Simulation summary

1. Na1 O7 Sb3 (Pc, monoclinic): a learned potential, on a structure that the potential relaxed and DFT didn't mean atomic volume of the structure optimised with a machine-learned potential and not with DFT 12.08 Å³/atom, ΔE_f with both energy and relaxation from an ML potential instead of DFT -1.657 eV atom⁻¹, machine-learned force field energy above the hull of competing phases (MLFF-optimised geometry, not optimised by DFT) 69 meV atom⁻¹
2. Na4BaTe2 (Pm): a learned potential, on a structure that the potential relaxed and DFT didn't mean atomic volume of the structure optimised with a machine-learned potential and not with DFT 36.70 Å³/atom, ΔE_f with both energy and relaxation from an ML potential instead of DFT -1.022 eV atom⁻¹, machine-learned force field energy above the hull of competing phases (MLFF-optimised geometry, not optimised by DFT) 50 meV atom⁻¹
3. Ca4 H12 Na1 Rh3 (Im-3m, cubic): a learned potential, on a structure that the potential relaxed and DFT didn't mean atomic volume of the structure optimised with a machine-learned potential and not with DFT 10.04 Å³/atom, ΔE_f with both energy and relaxation from an ML potential instead of DFT -0.491 eV atom⁻¹, machine-learned force field energy above the hull of competing phases (MLFF-optimised geometry, not optimised by DFT) 74 meV atom⁻¹
4. Be2 Pt1 Ru1 (Fm-3m, cubic): a learned potential, on a structure that the potential relaxed and DFT didn't mean atomic volume of the structure optimised with a machine-learned potential and not with DFT 10.77 Å³/atom, ΔE_f with both energy and relaxation from an ML potential instead of DFT -0.510 eV atom⁻¹, machine-learned force field energy above the hull of competing phases (MLFF-optimised geometry, not optimised by DFT) 59 meV atom⁻¹
5. B2 Be2 Mo1 (P-3m1, trigonal): a learned potential, on a structure that the potential relaxed and DFT didn't mean atomic volume of the structure optimised with a machine-learned potential and not with DFT 9.05 Å³/atom, ΔE_f with both energy and relaxation from an ML potential instead of DFT -0.083 eV atom⁻¹, machine-learned force field energy above the hull of competing phases (MLFF-optimised geometry, not optimised by DFT) 183 meV atom⁻¹
6. B2 O3 (P6_3/mcm, hexagonal): a learned potential, on a structure that the potential relaxed and DFT didn't mean atomic volume of the structure optimised with a machine-learned potential and not with DFT 13.65 Å³/atom, ΔE_f with both energy and relaxation from an ML potential instead of DFT -2.624 eV atom⁻¹, machine-learned force field energy above the hull of competing phases (MLFF-optimised geometry, not optimised by DFT) 63 meV atom⁻¹ [observed: B2 O3 (P3121): volume 9.05 Å³/atom (diffraction); B2 O3 (hexagonal, P3121): formation enthalpy -1273.5 kJ/mol (298 K)]
7. Cu1 H2 Pd2 (I4/mmm, tetragonal): a learned potential, on a structure that the potential relaxed and DFT didn't mean atomic volume of the structure optimised with a machine-learned potential and not with DFT 9.13 Å³/atom, ΔE_f with both energy and relaxation from an ML potential instead of DFT -0.089 eV atom⁻¹, machine-learned force field energy above the hull of competing phases (MLFF-optimised geometry, not optimised by DFT) 6 meV atom⁻¹
8. P2O5 (P321): a learned potential, on a structure that the potential relaxed and DFT didn't mean atomic volume of the structure optimised with a machine-learned potential and not with DFT 12.39 Å³/atom, ΔE_f with both energy and relaxation from an ML potential instead of DFT -2.185 eV atom⁻¹, machine-learned force field energy above the hull of competing phases (MLFF-optimised geometry, not optimised by DFT) 72 meV atom⁻¹ [observed: P2O5 (Pnma): volume 11.69 Å³/atom (diffraction); P4O10 (phase not stated): formation enthalpy -713.2 kcal/mol, or -2.209 eV/atom (298 K, relative to white phosphorus)]
9. B1 H2 Ru2 (P6_3/mmc, hexagonal): a learned potential, on a structure that the potential relaxed and DFT didn't mean atomic volume of the structure optimised with a machine-learned potential and not with DFT 7.88 Å³/atom, ΔE_f with both energy and relaxation from an ML potential instead of DFT 0.021 eV atom⁻¹, machine-learned force field energy above the hull of competing phases (MLFF-optimised geometry, not optimised by DFT) 162 meV atom⁻¹
10. Be2 Nd1 Pt3 (P6/mmm, hexagonal): a learned potential, on a structure that the potential relaxed and DFT didn't mean atomic volume of the structure optimised with a machine-learned potential and not with DFT 14.93 Å³/atom, ΔE_f with both energy and relaxation from an ML potential instead of DFT -0.970 eV atom⁻¹, machine-learned force field energy above the hull of competing phases (MLFF-optimised geometry, not optimised by DFT) -45 meV atom⁻¹
11. As3 Cs1 Pt2 Ru2 (P4mm, tetragonal): a learned potential, on a structure that the potential relaxed and DFT didn't mean atomic volume of the structure optimised with a machine-learned potential and not with DFT 20.69 Å³/atom, ΔE_f with both energy and relaxation from an ML potential instead of DFT -0.275 eV atom⁻¹, machine-learned force field energy above the hull of competing phases (MLFF-optimised geometry, not optimised by DFT) 137 meV atom⁻¹
12. Al3 Ru2 Ti15 (P1, triclinic): a learned potential, on a structure that the potential relaxed and DFT didn't mean atomic volume of the structure optimised with a machine-learned potential and not with DFT 16.44 Å³/atom, ΔE_f with both energy and relaxation from an ML potential instead of DFT -0.220 eV atom⁻¹, machine-learned force field energy above the hull of competing phases (MLFF-optimised geometry, not optimised by DFT) 96 meV atom⁻¹
13. Be2 Sc1 Ti1 (Fm-3m, cubic): a learned potential, on a structure that the potential relaxed and DFT didn't mean atomic volume of the structure optimised with a machine-learned potential and not with DFT 14.09 Å³/atom, ΔE_f with both energy and relaxation from an ML potential instead of DFT -0.044 eV atom⁻¹, machine-learned force field energy above the hull of competing phases (MLFF-optimised geometry, not optimised by DFT) 79 meV atom⁻¹
14. Hf1 Nb4 Ti1 (P-3m1, trigonal): a learned potential, on a structure that the potential relaxed and DFT didn't mean atomic volume of the structure optimised with a machine-learned potential and not with DFT 18.39 Å³/atom, ΔE_f with both energy and relaxation from an ML potential instead of DFT 0.046 eV atom⁻¹, machine-learned force field energy above the hull of competing phases (MLFF-optimised geometry, not optimised by DFT) 46 meV atom⁻¹
15. Li2 Na1 Sn2 (I4/mmm, tetragonal): a learned potential, on a structure that the potential relaxed and DFT didn't mean atomic volume of the structure optimised with a machine-learned potential and not with DFT 21.02 Å³/atom, ΔE_f with both energy and relaxation from an ML potential instead of DFT -0.300 eV atom⁻¹, machine-learned force field energy above the hull of competing phases (MLFF-optimised geometry, not optimised by DFT) 53 meV atom⁻¹
16. Mg1 Na2 P1 (P4/nmm, tetragonal): a learned potential, on a structure that the potential relaxed and DFT didn't mean atomic volume of the structure optimised with a machine-learned potential and not with DFT 24.97 Å³/atom, ΔE_f with both energy and relaxation from an ML potential instead of DFT -0.510 eV atom⁻¹, machine-learned force field energy above the hull of competing phases (MLFF-optimised geometry, not optimised by DFT) 51 meV atom⁻¹
17. Ga2 Li1 (Imma, orthorhombic): a learned potential, on a structure that the potential relaxed and DFT didn't mean atomic volume of the structure optimised with a machine-learned potential and not with DFT 17.15 Å³/atom, ΔE_f with both energy and relaxation from an ML potential instead of DFT -0.246 eV atom⁻¹, machine-learned force field energy above the hull of competing phases (MLFF-optimised geometry, not optimised by DFT) 3 meV atom⁻¹
18. In1 Rh1 Ti8 (R-3m, rhombohedral): a learned potential, on a structure that the potential relaxed and DFT didn't mean atomic volume of the structure optimised with a machine-learned potential and not with DFT 17.06 Å³/atom, ΔE_f with both energy and relaxation from an ML potential instead of DFT -0.170 eV atom⁻¹, machine-learned force field energy above the hull of competing phases (MLFF-optimised geometry, not optimised by DFT) 89 meV atom⁻¹
19. B1 K1 Se2 (Fddd, orthorhombic): a learned potential, on a structure that the potential relaxed and DFT didn't mean atomic volume of the structure optimised with a machine-learned potential and not with DFT 24.56 Å³/atom, ΔE_f with both energy and relaxation from an ML potential instead of DFT -0.734 eV atom⁻¹, machine-learned force field energy above the hull of competing phases (MLFF-optimised geometry, not optimised by DFT) 33 meV atom⁻¹
20. F2 Hf2 O3 (Pbam, orthorhombic): a learned potential, on a structure that the potential relaxed and DFT didn't mean atomic volume of the structure optimised with a machine-learned potential and not with DFT 13.87 Å³/atom, ΔE_f with both energy and relaxation from an ML potential instead of DFT -3.858 eV atom⁻¹, machine-learned force field energy above the hull of competing phases (MLFF-optimised geometry, not optimised by DFT) 99 meV atom⁻¹
21. Mg1 P1 Pd1 (F-43m, cubic): a learned potential, on a structure that the potential relaxed and DFT didn't mean atomic volume of the structure optimised with a machine-learned potential and not with DFT 16.67 Å³/atom, ΔE_f with both energy and relaxation from an ML potential instead of DFT -0.541 eV atom⁻¹, machine-learned force field energy above the hull of competing phases (MLFF-optimised geometry, not optimised by DFT) 169 meV atom⁻¹
22. Pb3Bi2O2F2 (P2/m): a learned potential, on a structure that the potential relaxed and DFT didn't mean atomic volume of the structure optimised with a machine-learned potential and not with DFT 24.25 Å³/atom, ΔE_f with both energy and relaxation from an ML potential instead of DFT -1.166 eV atom⁻¹, machine-learned force field energy above the hull of competing phases (MLFF-optimised geometry, not optimised by DFT) 118 meV atom⁻¹
23. Ca3 Na2 O3 (I4/mmm, tetragonal): a learned potential, on a structure that the potential relaxed and DFT didn't mean atomic volume of the structure optimised with a machine-learned potential and not with DFT 18.36 Å³/atom, ΔE_f with both energy and relaxation from an ML potential instead of DFT -2.329 eV atom⁻¹, machine-learned force field energy above the hull of competing phases (MLFF-optimised geometry, not optimised by DFT) 144 meV atom⁻¹
24. Ba4 Bi3 Te5 (P-3m1, trigonal): a learned potential, on a structure that the potential relaxed and DFT didn't mean atomic volume of the structure optimised with a machine-learned potential and not with DFT 39.33 Å³/atom, ΔE_f with both energy and relaxation from an ML potential instead of DFT -1.334 eV atom⁻¹, machine-learned force field energy above the hull of competing phases (MLFF-optimised geometry, not optimised by DFT) 92 meV atom⁻¹